Within PET-OMat-S (machine-learned potential), GeSi5N8 in Pm (-2% uniaxial strain along [100]) is found to have an atomic volume of 10.8 Å3/atom.
MoP in I41md was studied in PET-MAD-S 1.6 (machine-learned potential), where its atomic volume equals 14.5 Å3/atom. Measurements on MoP (P-6m2) find a volume of 14.35 Å³/atom (diffraction).
Within rev-vdW-DF2, Sn4AsF4Cl in Cm (at 1.5 GPa) is found to have an atomic volume of 19.9 Å3/atom.
Within PBEsol, TiIn3O6 in R3 is found to have an atomic volume of 12.3 Å3/atom.
Within PBE, Au2GaAl3 in Pmmm (at 3 GPa) is found to have an atomic volume of 18.7 Å3/atom.
Within PBE, NbAl5 in P6322 (-0.8% uniaxial strain along [0001]) is found to have an atomic volume of 16.3 Å3/atom.
CdZnTe2 in R3m (at 0.5 GPa) was studied in PET-OMat-S (machine-learned potential), where its atomic volume equals 32.5 Å3/atom.
InSb in P4/mmm (started as Cmmm) was studied in r2SCAN, where its atomic volume equals 27.6 Å3/atom. Experimentally, InSb (F-43m) has a volume of 33.98 Å³/atom (diffraction).
Within PBEsol, TaNbMo2 in P2/m is found to have an atomic volume of 16.3 Å3/atom.
Ta2VSi6 in C222 was studied in PBE, where its atomic volume equals 14.2 Å3/atom.
ScMnB2 in P63/mmc was studied in PBE, where its atomic volume equals 11.3 Å3/atom.
Within LDA, Ba2CaTeO6 in I4/m is found to have an atomic volume of 14.3 Å3/atom.
Within PBE, Ba2ZrPbO6 in P4/mmm (+3% biaxial strain in the (001) plane) is found to have an atomic volume of 16.5 Å3/atom.
Within PBE, hexagonal Ni2In (at 4 GPa) is found to have an atomic volume of 13.7 Å3/atom. As measured, Ni2In (P63/mmc) at ambient pressure has a volume of 12.97 Å³/atom (diffraction).
Within PBEsol, FeCo6 in R-3m (+0.75% biaxial strain in the (0001) plane) is found to have an atomic volume of 10.6 Å3/atom.
zinc-blende BeSe in F-43m (-2% uniaxial strain along [110]) was studied in LDA, where its atomic volume equals 16.3 Å3/atom.